Q: What does HSE give for a 2D slab of Mg2SiSe6S (biaxial in-plane strain ε = +0.75%) (remark: doubtful: the cells may differ in a second way, such as a distortion that only some of them made, so their differences needn't come from the stated change)?
A: The calculated smallest direct gap is 1.934 eV.

Q: What does PBEsol0 give for trigonal InGa5As6 in P3m1, No. 156 (uniaxial strain ∥ [0001]: -3%, transverse dimensions constant)?
A: The calculated smallest direct gap is 1.533 eV.

Q: What does DFT-LDA give for orthorhombic RbVCrO6 in Imma, No. 74 (6 GPa)?
A: The calculated smallest direct gap is 0.988 eV.

Q: What does GW (G0W0@PBE) give for delafossite CuAlO2 in R-3m?
A: The calculated smallest direct gap is 3.544 eV.

Experimentally, AlN (F-43m) has a smallest direct gap of 5.93 eV (film, spectroscopic ellipsometry).
Q: What does B3PW91 give for cubic aluminium nitride in F-43m, No. 216?
A: The calculated smallest direct gap is 5.904 eV.

Experimentally, Ga2AlN3 (alloy, P63mc) has a band gap of 4.09 eV (film, photoluminescence peak).
Task: estimate the mBJ result for hexagonal Ga2AlN3 in P6_3mc, No. 186.
Answer: calculated smallest direct gap 3.638 eV

Task: estimate the HSE result for Pb2LaTaO6 in Pmm2.
Answer: calculated smallest direct gap 3.066 eV

Q: What does GGA-PBEsol give for novgorodovaite (CaCH2O3Cl) (+2% biaxial strain parallel to (001))?
A: The calculated smallest direct gap is 3.692 eV.

Q: What does GGA-PBEsol give for a 2D slab of WSSe (biaxial in-plane strain ε = -0.75%)?
A: The calculated smallest direct gap is 1.944 eV.

Task: estimate the HSE06@PBE result for monoclinic CaCdI4 in P2/m, No. 10.
Answer: calculated smallest direct gap 3.267 eV

Task: estimate the MS2 result for Cu6TaNbTe8 in P-42m.
Answer: calculated smallest direct gap 1.316 eV

Task: estimate the WC result for tetragonal B3AlP4 in P-4m2, No. 115.
Answer: calculated smallest direct gap 0.458 eV

Task: estimate the PBE0 result for Cu2Sc2S3Se in C2 (-1% uniaxial strain along [100]).
Answer: calculated smallest direct gap 3.065 eV

Q: What does HSE06@PBE give for orthorhombic hafnium(IV) silicate in Pmc2_1, No. 26?
A: The calculated smallest direct gap is 6.417 eV.

Task: estimate the PBEsol0 result for monoclinic La5YO9 in Cm, No. 8.
Answer: calculated smallest direct gap 6.099 eV

Q: What does HSE give for SnSiC2 in P-4m2 (-1.6% uniaxial strain along [100])?
A: The calculated smallest direct gap is 2.682 eV.

Task: estimate the HSE06@PBE result for WMoS3Se in P3m1 (-1.5% biaxial strain in the (0001) plane).
Answer: calculated smallest direct gap 2.049 eV

When AlSb (F-43m) is measured, the smallest direct gap is 2.4 eV (zincblende).
Q: What does GW (G0W0@PBE) give for cubic aluminium antimonide in F-43m, No. 216?
A: The calculated smallest direct gap is 2.097 eV.

Q: What does HSE06@PBE give for a sheet of ZrPtS2Se2?
A: The calculated smallest direct gap is 1.796 eV.

Task: estimate the B3LYP result for tetragonal CdMg4O5 in I-4m2, No. 119 (+0.8% biaxial strain parallel to (001)).
Answer: calculated smallest direct gap 3.765 eV

Task: estimate the GGA-PBE result for tetragonal AlHf2VO8 in I-4, No. 82.
Answer: calculated smallest direct gap 1.786 eV

Task: estimate the GLLB-SC result for monoclinic ZrGeSi2O8 in C2/m, No. 12 (ε_biax = +2.4% in the (001) plane, all other strains zero).
Answer: calculated smallest direct gap 5.196 eV

Q: What does MS2 give for In3ScN4 in Pc (on the lattice of In3AlN4)?
A: The calculated smallest direct gap is 1.015 eV.

Q: What does GW (G0W0@PBEsol) give for trigonal PbZnSSe in P3m1, No. 156?
A: The calculated smallest direct gap is 0.949 eV.

Q: What does HSE06@PBE give for orthorhombic calcium dibromide (uniaxial strain ε = +1% along [010])?
A: The calculated smallest direct gap is 5.936 eV.

Q: What does HSE06@PBE give for rhombohedral Li2TaNbO6 in R3, No. 146 (ε_biax = +2.25% in the (10-10) plane, all other strains zero)?
A: The calculated smallest direct gap is 6.052 eV.

Q: What does HSE03 give for monoclinic InTaCl8 in P2, No. 3?
A: The calculated smallest direct gap is 3.583 eV.

Experiment gives GaSe (P63mc) a band gap of 3.0 eV (film, 2 layers, 77 K, scanning tunnelling spectroscopy).
Q: What does PBE+D3(BJ) give for δ-gallium monoselenide in P6_3mc, No. 186 (-1.2% biaxial strain parallel to (0001))?
A: The calculated smallest direct gap is 1.120 eV.

Task: estimate the PBE+D3 result for rhombohedral Na2BiSbO6 in R3, No. 146 (ε_biax = +1% in the (0001) plane, all other strains zero).
Answer: calculated smallest direct gap 1.746 eV

Q: What does HSE give for monoclinic HfMoN2O2 in C2/m, No. 12?
A: The calculated smallest direct gap is 2.033 eV.

Task: estimate the r²SCAN result for BaCaHfZrO6 in I-4 (+1% biaxial strain in the (100) plane, other dimensions held).
Answer: calculated smallest direct gap 4.328 eV

Task: estimate the GW (G0W0@PBE) result for trigonal In2SeS in P-3m1, No. 164 (-4.5% biaxial strain parallel to (0001)).
Answer: calculated smallest direct gap 2.063 eV